| formula | symmetry | functional | remark | E_f [eV/atom] | experiment |
|---|---|---|---|---|---|
| BiScAlN3 | #156 | DFT (PBE) | doubtful: it includes the strain energy of another functional's geometry | -0.52 | - |
| Zn2SiGeAs4 | Pc | MS2 | doubtful: it includes the strain energy of another functional's geometry | -0.15 | - |
| ordered InSe0.75S0.25 | #187 | r2SCAN meta-GGA | doubtful: it includes the strain energy of another functional's geometry | -0.68 | - |
| Hf2NbTiO8 | Pmm2 | DFT-LDA | - | -3.53 | - |
| Hf5MoC4 | #164 | DFT (PBE) | doubtful: it includes the strain energy of another functional's geometry | -0.54 | - |
| ordered Mg0.5Zn0.5Te | #156 | DFT (PBEsol) | - | -0.52 | - |
| RuCoIr2Si8 | #10 | DFT-LDA | - | -0.50 | - |
| Ge5Si | #119 | TPSS | doubtful: it includes the strain energy of another functional's geometry | 0.02 | - |
| cubic cesium germanium triiodide | #221 | AM05 | - | -1.17 | - |
| zb-manganese arsenide | - | MS2 | doubtful: it includes the strain energy of another functional's geometry | 0.12 | MnAs (P63/mmc): formation enthalpy -56.91 kJ/mol (powder) |
| Fe6GaSn | #123 | DFT-LDA | doubtful: it includes the strain energy of another functional's geometry | 0.02 | - |
| Pb2CGe | #115 | DFT-LDA | - | 1.06 | - |
| CoHfF6 | Cmme | PBE+U | - | -3.40 | - |
| ordered Ga0.5Al0.5As | #156 | DFT (PBEsol) | - | -0.37 | - |
| KZn4SbO3 | P-6m2 | MACE-MPA-0 (machine-learned potential) | - | -1.04 | - |
| Sc2Ru3Ni3C2 | #115 | r2SCAN meta-GGA | - | -0.32 | - |
| delta-Al3Pd2 | - | BLYP | doubtful: it includes the strain energy of another functional's geometry | -0.75 | - |
| GaAlNP | #156 | DFT (PBE) | - | -0.43 | - |
| ordered TiSi0.875Ge0.125 | #10 | vdW-DF-C09 | doubtful: it includes the strain energy of another functional's geometry | -0.60 | - |
| ordered In0.375Ga0.5Al0.125Se | #156 | r²SCAN+D3(BJ) | doubtful: it includes the strain energy of another functional's geometry | -0.68 | - |
| Bi2FeAlO6 | C2/m | rSCAN | doubtful: it includes the strain energy of another functional's geometry | -1.70 | - |
| ordered WReS0.5Se3.5 | #156 | revPBE | doubtful: it includes the strain energy of another functional's geometry | -0.26 | - |
| LuZrNO2 | #51 | DFT (PBE) | doubtful: it includes the strain energy of another functional's geometry | -2.50 | - |
| Rb2NiSi2O6 | #20 | PBE+U | - | -2.58 | - |